We ran r2SCAN on ZnTiCl6 [R-3] and found that its volume is 22 Å³ per atom. We ran r2SCAN on ScBiS2 [C2/c] and found that its volume is 25 Å³ per atom. When Ca2MnO3 [Immm] is calculated with r2SCAN+rVV10, the calculated band gap is 2.7 eV. We ran r2SCAN on LiRuC2O6 [R-3] and found that its calculated band gap is 0.5 eV. When BaSrBi2O6 [Cm] is calculated with PBEsol, the onset of strong absorption (10 per μm) is 1.039 eV, the reflectance at 589 nm is 12.93 %, the refractive index at 589 nm is 2.051, the extinction coefficient at 589 nm is 0.337, the refractive index at 193 nm is 1.958 and the extinction coefficient at 193 nm is 1.310. When Mg2Au2Ga [Immm] is calculated with r2SCAN+D4, the density of states within about 0.2 eV of the Fermi level is 0.260 states/eV per atom. We ran PBEsol on PbB2ZrO6 [R-3] and found that its energy of formation is -2.6 eV per atom. We ran PET-OMat-S (machine-learned potential) on Ga3Te4 [C2/m] (remark: without LO-TO splitting) and found that its top optical phonon is 214 cm⁻¹. When NiAg [Pmma] is calculated with HISS, the density of states within about 0.2 eV of the Fermi level is 0.265 states/eV per atom, the spin polarisation near the Fermi level is -9.91 % and the largest spin moment on one atom is 0.987 μB. When InGa3Al4As8 [R3m] is calculated with MACE-MPA-0+D3(BJ) (machine-learned potential), the elastic constant C44 is 27.81 GPa, the Poisson's ratio (Hill average) is 0.315, the Vickers hardness (empirical estimate) is 4.981 GPa, the longitudinal speed of sound in a polycrystal is 5.168 km/s, the transverse speed of sound in a polycrystal is 2.687 km/s and the elastic Debye temperature is 312.9 K. We ran r2SCAN on TaVPd [P4mm] (at 3 GPa) and found that its change in volume is -1.431 %. When PtTeSe [Pmn2_1] is calculated with SCAN+rVV10, the density of states within about 0.2 eV of the Fermi level is 0.538 states/eV per atom. We ran LDA on YScGaN3 [Imm2] (remark: doubtful: it includes the strain energy of another functional's geometry) and found that its energy of formation is -1.4 eV per atom. When AlAsSe [P2_1/m] is calculated with r2SCAN+D3(BJ), the hole mass (harmonic mean over directions) is 0.797 m_e. We ran HSE06 on TiAsO4F [C2/m] and found that its mean distance from the Ti site to its 8 nearest neighbours is 2.269 Å. We ran rVV10 on 2H-MoTe2 [P63/mmc] (+3% shear strain between [11-20] and [0001]) and found that its energy relative to the unstrained cell is 1.185 meV/atom and its shear stress is 0.455 GPa. We ran MACE-MPA-0 (machine-learned potential) on Ni12Ag3Sn [P4/mmm] and found that its volume is 13 Å³ per atom. When SrPdH6 [R-3m] is calculated with PBEsol, the hole mass (harmonic mean over directions) is 0.376 m_e, the shear modulus (Hill average) is 25.39 GPa, the Young's modulus (Hill average) is 62.32 GPa, the elastic constant C11 is 76.67 GPa and the elastic constant C12 is 18.64 GPa. We ran HISS on SnSSe [R3m] (using the WSSe cell parameters) and found that its calculated band gap is 0.0 eV. Experiment gives SnSSe (alloy, P-3m1) a band gap of 1.59 eV (nanostructure, diffuse reflectance). We ran PBEsol on VS [P63mc] (spins parallel) and found that its lattice constant a is 3.733 Å, its lattice constant c is 6.200 Å, its density is 3.684 g/cm³ and its mean distance to the nearest neighbour is 2.294 Å. Measurements on VS (phase not stated) find a density of 4.89 g/cm³. We ran MACE-MPA-0 (machine-learned potential) on Ti2Ni3Si4 [P-3m1] and found that its lowest optical phonon at the zone centre (negative if imaginary) is 56.32 cm⁻¹. We ran PET-MAD-S 1.6 (machine-learned potential) on RaSr2PdO5 [Immm] (ε_[010] = +0.8%, uniaxial) and found that its volume is 16 Å³ per atom. When FeAlSn [I4mm] ((001) plane strained biaxially by +2.25%) is calculated with PBEsol, the lattice constant a is 3.350 Å, the lattice constant c is 8.292 Å, the density is 7.191 g/cm³, the mean distance to the nearest neighbour is 2.629 Å, the shortest distance from Fe to its first shell of neighbours is 2.661 Å and the longest distance from Fe to its first shell of neighbours is 3.350 Å. When La4BiTe3 [Cmmm] is calculated with HSE06, the density of states within about 0.2 eV of the Fermi level is 0.461 states/eV per atom. We ran PBEsol on Ta3PbC [Cmcm] (remark: without LO-TO splitting) and found that its top optical phonon is 747 cm⁻¹. We ran PBEsol on brannerite-type ZnV2O6 ((010) plane strained biaxially by -3%) and found that its volume is 10 Å³ per atom. Experiment gives unstrained ZnV2O6 (C2) a volume of 11.07 Å³/atom (diffraction). When KGaTe2 [Cccm] is calculated with HSE06, the energy of formation is -0.8 eV per atom. When VCo5Ga6 [Immm] ((010) plane strained biaxially by +1%) is calculated with PBEsol, the volume is 12 Å³ per atom. When CdCr2GeO6 [R3] (using the CdCr2SnO6 cell parameters) is calculated with mTASK, the net moment is 0.6 μB per atom. When NbSbTe [P4/nmm] is calculated with PET-OMat-S (machine-learned potential), the energy of formation is 0.0 eV per atom. We ran PET-OMat-S+D3(BJ) (machine-learned potential) on CsKLaBiTe4 [P2/m] and found that its bulk modulus is 27 GPa. When FeSn2 [Fddd] is calculated with LDA, the density of states within about 0.4 eV of the Fermi level is 0.742 states/eV per atom, the spin polarisation near the Fermi level is -28.91 % and the largest spin moment on one atom is 2.104 μB. In the lab, FeSn2 (I4/mcm) shows an ordered moment of 1.7 μB (for Fe, 5 K, magnetic structure in MAGNDATA).